PET-OMat-S (machine-learned potential) run on Al5P2AsSb2 (R3m, #160), -3% equibiaxial strain in (0001), other strain components zero finished: lowest optical phonon at the zone centre (negative if imaginary) = 32.53 cm⁻¹
PBEsol run on MnZn3Te4 (P-42m, #111) finished: elastic constant C33 = 64.69 GPa, elastic constant C44 = 25.74 GPa, largest spin moment on one atom = 4.199 μB, Poisson's ratio (Hill average) = 0.321, longitudinal speed of sound in a polycrystal = 3.647 km/s, transverse speed of sound in a polycrystal = 1.871 km/s
r²SCAN run on cubic strontium chloride finished: volume = 28 Å³/atom; vs measured: volume = 28.30 Å³/atom (diffraction)
Stillinger-Weber (force field) run on CdZnSSe (P3m1, #156), -2.4% equibiaxial strain in (0001), other strain components zero finished: energy relative to the unstrained cell = 13.78 meV/atom, mean in-plane stress, positive in tension = -3.973 GPa
HISS run on CaCu4As2 (R-3m, #166), under +6.75% shear between [0001] and [1-100] finished: density of states within about 0.2 eV of the Fermi level = 0.073 states/eV per atom, energy relative to the unstrained cell = 5.625 meV/atom, shear stress = 1.731 GPa
r²SCAN run on CsKZrF6 (P312, #149) finished: lowest optical phonon at the zone centre (negative if imaginary) = 14.70 cm⁻¹, mean electronic relative permittivity = 1.872, long-wavelength refractive index (mean over directions) = 1.368, birefringence (extraordinary less ordinary index) = -0.020
TM run on B2 PdCu, -1.5% equibiaxial strain in (111), other strain components zero finished: density of states within about 0.2 eV of the Fermi level = 0.921 states/eV per atom, mean Fermi velocity = 3.241 10⁵ m/s, energy relative to the unstrained cell = 9.959 meV/atom, mean in-plane stress, positive in tension = -7.476 GPa
DD-RSH-CAM run on KSc2NbO6 (C2/m, #12) finished: calculated smallest direct gap = 6.356 eV